Calculated properties

RbAgF3 (#221) was studied in DFT (LDA), where its volume equals 15.4 Å³ per atom. Experimentally, RbAgF3 (I4/mcm) has a volume of 16.94 Å³/atom (diffraction).

Within SevenNet-l3i5 (machine-learned potential), La2Au4ZnGe (#166) is found to have a volume of 22.8 Å³ per atom.

Ge5Si3 (#156) (P = 0.5 GPa) was studied in TPSS, where its volume equals 22.1 Å³ per atom.

Within r2SCAN+rVV10, MgPbO2 (#129) is found to have a volume of 17.7 Å³ per atom.

Within rSCAN, TaNbNi6 (#25) is found to have a volume of 12.0 Å³ per atom.

Fe5Pt3Ni2 (#123) (biaxially strained by -4.5% in the (100) plane) was studied in EAM (force field), where its volume equals 11.8 Å³ per atom.

Within PBE+D3(BJ), HfTiI8 (#3) is found to have a volume of 38.1 Å³ per atom.

IrAg3 (#58) was studied in DFT-PBE, where its volume equals 16.7 Å³ per atom.

TaWC2 (#12) (biaxially strained by -0.75% in the (001) plane) was studied in DFT-PBEsol, where its volume equals 10.5 Å³ per atom.

Within DFT-PBEsol, Fe3CoPd4Ni4 (#25) (biaxially strained by -0.8% in the (001) plane) is found to have a volume of 12.1 Å³ per atom.

Within PET-OMAD-S (machine-learned potential), HfSiC2 (#186) (P = 10 GPa) is found to have a volume of 12.4 Å³ per atom.

Within DFT-PBE, zirconia (#137) (biaxially strained by -3% in the (110) plane) is found to have a volume of 11.0 Å³ per atom. Experiment gives unstrained ZrO2 (P42/nmc) a volume of 11.16 Å³/atom (diffraction).

manganese germanium nitride (#156) (biaxially strained by -2% in the (0001) plane) was studied in DFT-PBE (remark: not the ground state), where its volume equals 11.0 Å³ per atom.

Within vdW-DF2, Hf5N5O2 (#12) (uniaxially strained by -1% along [010]) is found to have a volume of 12.3 Å³ per atom.

TaNbN2 (#187) (biaxially strained by +2% in the (0001) plane) was studied in PET-OMAD-S (machine-learned potential), where its volume equals 10.7 Å³ per atom.

Hf3Zr3O2 (#5) (biaxially strained by -1% in the (001) plane) was studied in SevenNet-l3i5 (machine-learned potential), where its volume equals 17.7 Å³ per atom.

2H-SiGe (biaxially strained by +2% in the (0001) plane) was studied in Tersoff (force field), where its volume equals 21.9 Å³ per atom.

Within PET-OMat-S (machine-learned potential), Ir3NiGe2Si2 (Pm) is found to have a volume of 14.8 Å³ per atom.

KSbO2 (#166) was studied in DFT-PBEsol, where its volume equals 16.4 Å³ per atom.

Within DFT-PBEsol, SnGe (#12) (biaxially strained by +0.75% in the (001) plane) is found to have a volume of 22.8 Å³ per atom.

Ca2Cu6P5 (#139) (biaxially strained by +2% in the (001) plane) was studied in DFT-PBE, where its volume equals 15.6 Å³ per atom.

In2PAs (#115) (biaxially strained by +1% in the (110) plane) was studied in DFT-PBE, where its volume equals 28.3 Å³ per atom.

bismuth niobate (#65) was studied in PET-MAD-S 1.6 (machine-learned potential), where its volume equals 14.1 Å³ per atom. In experiments on BiNbO4 (P-1), the volume is 13.55 Å³/atom (diffraction).

Within MACE-MPA-0 (machine-learned potential), Ruddlesden-Popper strontium orthotitanate is found to have a volume of 14.0 Å³ per atom. When Sr2TiO4 (I4/mmm) is measured, the volume is 13.58 Å³/atom (diffraction).

Zn2SSe (#156) (uniaxially strained by +0.5% along [0001]) was studied in MACE-MPA-0 (machine-learned potential), where its volume equals 22.0 Å³ per atom.

Within SevenNet-l3i5 (machine-learned potential), MnFePt6 (#225) is found to have a volume of 15.1 Å³ per atom.

Within PET-MAD-S 1.6 (machine-learned potential), GeSi5N8 (#6) is found to have a volume of 10.7 Å³ per atom.

Within DFT-PBE, Si5CGe4 (#160) is found to have a volume of 19.7 Å³ per atom.

Within PET-OMAD-S+D3(BJ) (machine-learned potential), alpha-silicon nitride (biaxially strained by +1.5% in the (0001) plane) is found to have a volume of 10.6 Å³ per atom. Experiment gives unstrained Si3N4 (P31c) a volume of 10.49 Å³/atom (diffraction).

BiCoO2S (#25) (P = 4.5 GPa) was studied in rev-vdW-DF2, where its volume equals 13.9 Å³ per atom.

Within DFT (LDA), vanadium monoboride (#225) is found to have a volume of 9.3 Å³ per atom. In experiments on VB (Cmcm), the volume is 9.43 Å³/atom (diffraction).

Within CHGNet 0.3.0 (machine-learned potential), ZnB2CSi (#31) (uniaxially strained by -1.2% along [100]) is found to have a volume of 13.0 Å³ per atom.